Computed values

Q: What does PBE give for the (110) surface of germanium-I (18.3 Å film, hydrogen-capped)?
A: The nucleus-to-nucleus film thickness excluding hydrogen atoms is 16.20 Å and the minimum interatomic distance excluding H atoms is 2.470 Å.

Task: estimate the rSCAN result for a two-dimensional structure of indium monochloride (InCl).
Answer: EA 2.49 eV

Task: estimate the LDA (VWN) result for the (11-20) surface of WC-type molybdenum monocarbide (10.2 Å film) (remark: doubtful: it includes the strain energy of another functional's geometry).
Answer: surface energy 3.87 J m⁻²

Q: What does PET-OMAD-S (machine-learned potential) give for GeSi3C3Sn (Pm) (remark: doubtful: it relaxed to a cell whose proportions differ from the given one's by over 8%)?
A: The heat of formation is 0.25 eV atom⁻¹.

Q: What does HSEsol give for a two-dimensional structure of BiSbS3?
A: The E_vac − E_VBM is 6.30 eV.

Q: What does GLLB-SC give for monoclinic TiGe2O6 (C2)?
A: The theoretical energy band gap is 7.00 eV.

Task: estimate the AM05 result for orthorhombic Zr3TiGe4Si4 (C222).
Answer: electronic density of states near the Fermi level (within about 0.4 eV) 0.352 states/eV per atom

Q: What does RPBE give for GeBi2Te4 (R3m) (remark: doubtful: it includes the strain energy of another functional's geometry)?
A: The heat of formation is -0.17 eV atom⁻¹.
As measured, GeBi2Te4 (R-3m) has a formation enthalpy of -149.8 kJ/mol, or -0.2218 eV/atom (powder, 298 K, EMF of concentration cells).

Q: What does r²SCAN give for Ag2Ti2SiGe (Pmn21)?
A: The cell length a is 3.814 Å, the lattice constant b is 6.520 Å, the unit-cell edge length c is 7.825 Å, the density ρ is 7.035 g/cc, the mean nearest-neighbor separation is 2.534 Å and the shortest interatomic distance is 2.462 Å.

Q: What does PBEsol give for the (110) surface of Ru2FeSn (Fm-3m) (6.5 Å film)?
A: The mean nearest-neighbor separation is 2.581 Å, the distance between the top and bottom atomic planes of the slab is 4.910 Å and the shortest interatomic distance is 2.538 Å.

Task: estimate the PBE result for the (100) surface of GaIn2NAs2 (I-4m2) (6.0 Å film).
Answer: theoretical energy band gap 0.00 eV

Q: What does r2SCAN+D3(BJ) give for the (110) surface of chalcopyrite CGSe (8.0 Å film)?
A: The E_vac − E_VBM is 5.27 eV.